{"compound": "Ca2P2Se6", "space_group": "P21/c", "method": "a calculation of Ce³⁺'s light (PBEsol ΔSCF and a learned potential's force constants)", "width of each of Ce³⁺'s two emission bands at 300 K [meV]": 263}
{"compound": "Pt3Ag/Re(0001) at +1% strain, 180 °C", "method": "VASP (RPBE)", "lowest exchange energy with the second layer [eV]": 1.04, "M-CO stretch of atop CO [cm⁻¹]": 439, "C-O stretch of atop CO [cm⁻¹]": 2048}
{"compound": "La-Rh-Cu-Zn compound La3Rh2Cu2Zn4", "space_group": "Immm, orthorhombic", "system": "(011)-oriented surface", "method": "DFT-r2SCAN", "remark": "on (011), nearest to La and Rh", "energy of CH4's fragments side by side in r2SCAN [eV]": -0.09}
{"compound": "W–18Mo–2Re strained −0.5% glide, +1% normal", "method": "PBE in a virtual crystal", "shear modulus [GPa]": 156, "tetragonal shear modulus C′ [GPa]": 167, "Peierls stress [GPa]": 1.18}
{"compound": "HfO2: the (−111) surface of monoclinic HfO2 with 3 F, 1 O and 2 H added, structure 5f5240", "method": "DFT-r2SCAN", "energy from the start [eV]": -4.23}
{"compound": "LiSiS", "space_group": "P-3m1", "method": "DFT-r2SCAN", "mean surface energy of the equilibrium shape [J/m²]": 0.36, "share of the equilibrium shape on its main form of face [%]": 69, "flatness of the equilibrium shape": 3.94, "elongation of the equilibrium shape": 1, "sphericity of the equilibrium shape": 0.67, "formation energy of a 5 nm particle [eV per atom]": -0.831}
{"compound": "zirconium pentatelluride", "space_group": "Cmcm, orthorhombic", "method": "r2SCAN+rVV10", "volume [Å³/atom]": 33.9}
{"compound": "Pd-Pt-Sn compound Pd2PtSn3", "space_group": "P6_3/mmc, hexagonal", "method": "DFT-r2SCAN", "calculated band gap [eV]": 0.00}
{"compound": "HoZrSb", "space_group": "I4/mmm", "system": "(001) surface", "method": "PET-MAD", "transition-state energy for splitting NH3 by a learned potential, which relaxed the structures [eV]": 0.31, "adsorption energy of whole NH3 by a learned potential, which relaxed the structures [eV]": -0.99, "energy of NH3's fragments side by side by a learned potential, which relaxed the structures [eV]": -1.55}
{"compound": "Ba2SiSe4", "space_group": "Pnma", "method": "DFT-HSE06", "calculated band gap [eV]": 3.09}
{"compound": "tantalum oxytrifluoride", "space_group": "Cmcm, orthorhombic", "method": "r2SCAN+rVV10", "hole self-trapping energy [eV]": 0.83, "depth of the self-trapped hole's level [eV]": 2.75, "hole hopping barrier [eV]": 0.16}
{"compound": "Cu2SiO3", "space_group": "Cmc2_1, orthorhombic", "method": "DFT-r2SCAN", "calculated band gap [eV]": 1.64}
{"compound": "magnesium indium bromide MgInBr3", "space_group": "Pnma, orthorhombic", "method": "DFT-HSE06", "calculated band gap [eV]": 2.82}
{"compound": "lithium yttrium copper phosphide Li2Y2Cu2P3", "space_group": "P-3m1, trigonal", "method": "DFT-r2SCAN", "density [g/cm³]": 4.60, "energy above competing phases [meV/atom]": 15, "cohesive energy [eV/atom]": 4.37, "states at Fermi level [per eV per atom]": 0.18}
{"compound": "BAs grown at 725 °C (anion share 0.6) with Be at a doping level of 10^19.67 cm⁻³", "method": "VASP (PBEsol)", "remark": "in holes, at the solubility limit", "log10 of the doping limit per cm³": 19.50}
{"compound": "Eu2NF2", "space_group": "P4/nmm, tetragonal", "method": "DFT-r2SCAN", "density [g/cm³]": 7.92, "energy above competing phases [meV/atom]": 60, "cohesive energy [eV/atom]": 5.03, "states at Fermi level [per eV per atom]": 1.23}
{"compound": "Ca2SiO4", "space_group": "Fddd", "method": "DFT-r2SCAN", "volume [Å³/atom]": 13.1, "lab value": "Ca2SiO4 (P21/c): volume 12.32 Å³/atom (diffraction)"}
{"compound": "AlHF2", "space_group": "Cc", "method": "DFT-r2SCAN", "net magnetic moment [μB/atom]": 0.00}
{"compound": "scandium gallium oxide ScGaO3", "space_group": "P6_3/mmc, hexagonal", "method": "DFT-HSE06", "calculated least direct gap [eV]": 4.82}
{"compound": "CaP2SO9", "space_group": "P21", "method": "DFT-r2SCAN", "volume [Å³/atom]": 13.2}
{"compound": "antifluorite dicalcium germanide", "method": "DFT-r2SCAN", "formation energy [eV/atom]": -0.72}
{"compound": "Ba3Si6O12N2", "space_group": "P-3, trigonal", "method": "DFT-r2SCAN", "volume [Å³/atom]": 13.8}
{"compound": "tetragonal YOF", "space_group": "P4/nmm", "method": "DFT-HSE06", "calculated band gap [eV]": 6.64, "lab value": "YOF (R-3m): band gap 7.2 eV (powder)"}
{"compound": "LuTeCl", "space_group": "C2/m, monoclinic", "method": "vdW-DF-cx", "volume [Å³/atom]": 30.5}